| crystal | space group | case | functional | remark | result | experiment |
|---|---|---|---|---|---|---|
| monoclinic FeC2N2S2 | C2/m | - | rev-vdW-DF2 | - | total magnetic moment per atom 0.57 Bohr magnetons per atom | - |
| RbLiS | P4/nmm | - | PBEsol+D3(BJ) | - | harmonic mean of the directional hole effective masses 0.999 m₀ | - |
| CsLaBi2O7 | P4/mmm | - | r2SCAN+rVV10 | doubtful: it includes the strain energy of another functional's geometry | heat of formation -1.78 eV/atom | - |
| orthorhombic ordered Cs0.5Rb0.5Fe2As2 | Cmmm | -3.6% biaxial strain in the (100) plane | GGA-PBEsol | - | density of states at the Fermi level 0.880 states/eV per atom; spin polarization near the Fermi level -65.85 %; largest local magnetic moment (spin contribution) 0.887 μ_B | - |
| cubic perovskite CsPbF3 | - | - | PET-OMat-S+D3(BJ) (machine-learned potential) | - | cell volume per atom 23.1 Å³/atom | volume = 21.77 Å³/atom (diffraction) |
| trigonal HfMoN2 | P-3m1 | - | PET-OMat-S (machine-learned potential) | without LO-TO splitting | ω_max(Γ) 506 cm^-1 | - |
| W4S5Te3 | Pm | - | LDA | doubtful: the gap is so narrow that the bands may be inverted | average electron effective mass 0.42 m₀ | - |
| trigonal GeSi2 | P3m1 | -3% uniaxial strain along [0001], other dimensions held | GGA-PBEsol | - | ⟨dNN⟩ 2.344 Å; shortest Ge–neighbor distance in the first coordination shell 2.359 Å; largest Ge–ligand distance in the first coordination shell 2.379 Å | - |
| orthorhombic ScHO2 | Cmc21 | at 4 GPa | r2SCAN+rVV10 | doubtful | harmonic mean of the directional hole effective masses 1.042 m₀ | - |
| CsMnI3 | P63/mmc | +2.4% shear strain between [1-100] and [0001] | GGA-PBE | - | total magnetic moment per atom 0.00 Bohr magnetons per atom | - |
| hexagonal GaS | P-6m2 | - | GGA-PBE | - | theoretical E_gap 1.55 eV | GaS (β): band gap = 2.5 eV (indirect) |
| hexagonal TaW2N3 | P-62c | +2.4% biaxial strain in the (0001) plane | GGA-PBE | - | lattice parameter a 5.143 Å; length of lattice vector c 5.697 Å; calculated density 15.03 g/cm3; ⟨dNN⟩ 2.228 Å; shortest Ta–neighbor distance in the first coordination shell 2.229 Å; largest Ta–ligand distance in the first coordination shell 2.229 Å | - |